According to DFT (LDA), the Nb_W defect in trigonal WMo₂ (P3̄m1, no. 164) (+1.2% biaxial strain in the (0001) plane (cubic {111}), 25% Nb substitution) has a near-Fermi-level density of states (DOS, window half-width ≈ 0.4 eV) of 0.573 states/eV per atom.

At the DFT-PBEsol level, a (010)-oriented monoclinic Al₆P₄SbAs surface (Cm, no. 8) (t_film = 17.9 Å) shows a calculated lowest direct band-gap energy E_dir of 1.013 eV.

According to SCAN, the Nᵢ⁰ defect in cubic LiIn (Pm3̄m, no. 221) (Li-rich environment, 32 atoms per supercell) (remark: doubtful: it includes the strain energy of another functional's geometry) has a defect formation enthalpy ΔH_f of 1.02 eV.

According to PBE+D3(BJ), the (110) surface of cubic rubidium bromide (RbBr) (Pm3̄m, no. 221) (t_film = 22.4 Å) (remark: doubtful: it includes the strain energy of another functional's geometry) has a surface energy σ of 0.28 J/m^2.

According to DFT (LDA), a (101)-oriented C16 Zr₂Fe surface (t_film = 10.4 Å) (remark: doubtful: it includes the strain energy of another functional's geometry) has a surface energy σ of 2.13 J/m^2.

According to PBE+D3(BJ), SnGe3S7Se (P3m1) has a ΔH_f of -0.37 eV per atom.

At the DFT-r2SCAN level, the V_Al⁰ defect in orthorhombic Sc₃AlN₄ (Cmmm, no. 65) (periodic cell with 32 atoms) shows a maximum site-projected spin moment of 0.172 Bohr magnetons.

At the r2SCAN+D3(BJ) level, P substituting for S in HfSSe (P-3m1) (1 in 8) (remark: doubtful) shows a total spin moment m_s of the cell of 0.222 Bohr magnetons and a maximum site-projected spin moment of 0.035 Bohr magnetons.

According to HSE06@PBE, the In_Ga⁰ defect (site 3 of 5) in monoclinic InGa₅N₆ (Pm, no. 6) (periodic cell with 24 atoms) has a calculated maximum gap around the Fermi energy of 1.969 eV and a calculated gap between the highest occupied and lowest unoccupied levels of 1.969 eV.

At the PET-MAD-S 1.6 (machine-learned potential) level, a (010)-oriented orthorhombic TiIrSi surface (Pnma, no. 62) (t_film = 7.7 Å) shows a surface energy σ of 2.78 J/m^2.

According to DFT-PBE, InGaAl2As2Sb2 (Pm) has a mass density of 4.624 g/cm3, an average nearest-neighbor distance ⟨d_NN⟩ of 2.586 Å, an a-axis length of 7.461 Å, a unit cell dimension b of 4.306 Å, a unit-cell parameter c of 7.483 Å and an angle between the a and c axes of the conventional cell of 109.3 °.

At the PET-OMat-S+D3(BJ) (machine-learned potential) level, orthorhombic Cd₄HgSe₅ (Imm2, no. 44) shows a K_0 of 49 GPa.

At the PW91 level, rhombohedral ScInGaAlS₆ (R3, no. 146) shows a m_h* (harmonic average over directions) of 1.217 mₑ.

According to PBE0@PBE, a sheet of Sn₂GeSi₃P₆ (remark: doubtful) has an electron affinity (EA) of 3.52 eV.

At the DFT (LDA) level, a (010)-oriented orthorhombic YSc₂N₃ surface (Immm, no. 71) (t_film = 6.9 Å) shows a surface energy σ of 1.39 J/m^2.

According to PBE0@PBE, GeSi7 (Cm) has a calculated electronic band gap of 1.66 eV.

At the DFT-PBEsol level, tetragonal Cu₂NF (P4̄m2, no. 115) shows a ΔH_f of -0.19 eV per atom.

At the PBE+D3(BJ) level, orthorhombic AuHg₃O₂ (Pmma, no. 51) shows an a-axis length of 6.511 Å, a unit cell dimension b of 7.191 Å, a unit-cell parameter c of 4.862 Å, a mass density of 12.12 g/cm3, an average nearest-neighbor distance ⟨d_NN⟩ of 2.203 Å and a mean bond length at the O site for 2-fold coordination of 2.079 Å.

According to DFT-PBEsol, rhombohedral MgZnSn₂O₆ (R3, no. 146) has an a-axis length of 5.293 Å, a unit-cell parameter c of 14.10 Å, a mass density of 6.161 g/cm3, an average nearest-neighbor distance ⟨d_NN⟩ of 2.038 Å and a mean bond length at the Sn site for 6-fold coordination of 2.089 Å.

According to DFT-PBE, cubic In₃GaP₄ (P4̄3m, no. 215) has a volume per atom of 25.0 A^3/atom.

In the lab, the (110) surface of CdTe (F-43m) shows an ionisation energy of 5.8 eV ((110) face). At the HSE06@PBE level, the (110) surface of zinc-blende CdTe (F-43m) (7.0 Å film) shows an IP of 5.71 eV.

According to PET-OMat-S (machine-learned potential), the V_N⁰ defect (site 1 of 2) in beta-trigermanium tetranitride (Ge-rich environment, 28 atoms per supercell) has a defect formation enthalpy ΔH_f of 2.19 eV.

At the DFT-PBE level, a sheet of HgTiO₂Cl₂ (remark: doubtful) shows an IP of 7.66 eV.

At the DFT-r2SCAN level, cubic FeCo₃ (Pm3̄m, no. 221) shows a calculated electronic band gap of 0.00 eV.

According to DFT-PBEsol, hexagonal RbTiPBr₂ (P6̄m2, no. 187) has an a-axis length of 4.176 Å and a unit-cell parameter c of 9.559 Å.

Measurements on GaP (F-43m) find an electron affinity of 3.75 eV. According to revPBE, a (101̄0)-oriented wurtzite gallium monophosphide surface (P6₃mc, no. 186) (t_film = 6.7 Å) has an electron affinity (EA) of 3.56 eV.

At the DFT-PBE level, Y substituting for Ca in CaMg4Hf (P-6m2) (25% Y) shows an a-axis length of 5.960 Å, a unit-cell parameter c of 9.537 Å, a mean distance between the dopant and its 16 nearest neighbours of 3.506 Å and a ΔV_atom/V_atom of -0.875 %.

According to revPBE, BiSb3 (Fm-3m) (remark: doubtful: it includes the strain energy of another functional's geometry) has a ΔE_mix vs. Im3̄m Sb and Im3̄m Bi of 3.521 meV/atom.

In the lab, bulk AlSb (F-43m) shows a smallest direct gap of 2.15 eV. According to HSE06@PBE, the (11-20) surface of wurtzite AlSb (P63mc) (8.8 Å film) has a calculated lowest direct band-gap energy E_dir of 1.905 eV.

According to DFT (LDA), trigonal MgHg₂N₂ (P3̄m1, no. 164) has a near-Fermi-level density of states (DOS, window half-width ≈ 0.4 eV) of 0.477 states/eV per atom.

According to DFT-HSE06, tetragonal Na₄Li₂MnCl₈ (I4/mmm, no. 139) has a calculated maximum gap around the Fermi energy of 5.338 eV, a calculated gap between the highest occupied and lowest unoccupied levels of 5.338 eV and a maximum site-projected spin moment of 4.507 Bohr magnetons.

According to DFT (LDA), the V_Ga⁰ defect (site 2 of 2) in rhombohedral ScGa₂AlO₆ (R3, no. 146) (periodic cell with 40 atoms) has a total spin moment m_s of the cell of 2.999 Bohr magnetons and a maximum site-projected spin moment of 0.376 Bohr magnetons.